Computed values

According to HSE06, ZrRuNiSi2 [I-4m2] has a volume of 14 Å³ per atom. According to PBEsol, CdNi4Yb [F-43m] (-1% biaxial strain in the (111) plane) has a volume of 13 Å³ per atom. At the TPSSh level, I6Rb3Y [R-3] shows a volume of 54 Å³ per atom. According to HSE06, BaGe3Pt [I4mm] has a volume of 21 Å³ per atom. In experiments on it, the volume is 21.31 Å³/atom (293 K, diffraction). According to r2SCAN+rVV10, ZnSnTe2 [R-3m] has a volume of 27 Å³ per atom. According to r²SCAN, BaIr2Ni [R-3m] has a volume of 23 Å³ per atom. At the MACE-MPA-0 (machine-learned potential) level, Cu4KNb2S8Tl [Pm] (+2% biaxial strain in the (100) plane) shows a volume of 25 Å³ per atom. At the SCAN level, Al9Mo2W [Fmmm] shows a volume of 15 Å³ per atom. At the r²SCAN level, HOSeY [P2_1/m] shows a volume of 17 Å³ per atom. At the r²SCAN level, CdCu2SSnTe3 [Cm] shows a volume of 28 Å³ per atom. According to PBEsol, As2BaPdZn [I-4m2] has a volume of 21 Å³ per atom. According to BEEF-vdW, ordered Sr0.5Ca0.5AuSn [P-3m1] has a volume of 27 Å³ per atom. At the SG4 level, Ga4NAs3 [Cm] shows a volume of 19 Å³ per atom. According to HSE06, Cu3Fe [P4/mmm] has a volume of 13 Å³ per atom. At the r2SCAN+D3(BJ)-ATM level, Br6CdSi [R-3] shows a volume of 27 Å³ per atom. According to HSE06+D3(BJ), orthorhombic copper germanate [Pmma] (-1% uniaxial strain along [010]) (remark: not the ground state) has a volume of 12 Å³ per atom. As measured, unstrained CuGeO3 (Pmma) has a volume of 11.95 Å³/atom (diffraction). At the HSE06 level, Rb2Zn2AsSb [P-6m2] shows a volume of 32 Å³ per atom. At the rVV10 level, InS [P-6m2] shows a volume of 27 Å³ per atom. Experiment gives InS (Pnnm) a volume of 23.29 Å³/atom (diffraction). At the MACE-MPA-0 (machine-learned potential) level, CNTaTi [Pmn2_1] shows a volume of 10 Å³ per atom. According to BLYP, ScAlO3 [Pmn21] has a volume of 17 Å³ per atom. Experiment gives ScAlO3 (Pnma) a volume of 9.30 Å³/atom (283 K, diffraction). According to HSE06, GaRuY [P-62m] has a volume of 18 Å³ per atom. According to r²SCAN, Al5CuHf [P4/mmm] has a volume of 16 Å³ per atom. At the PBEsol level, BrCs6H4I [C2/m] shows a volume of 37 Å³ per atom. At the r²SCAN level, LaYNiCu [Amm2] shows a volume of 22 Å³ per atom.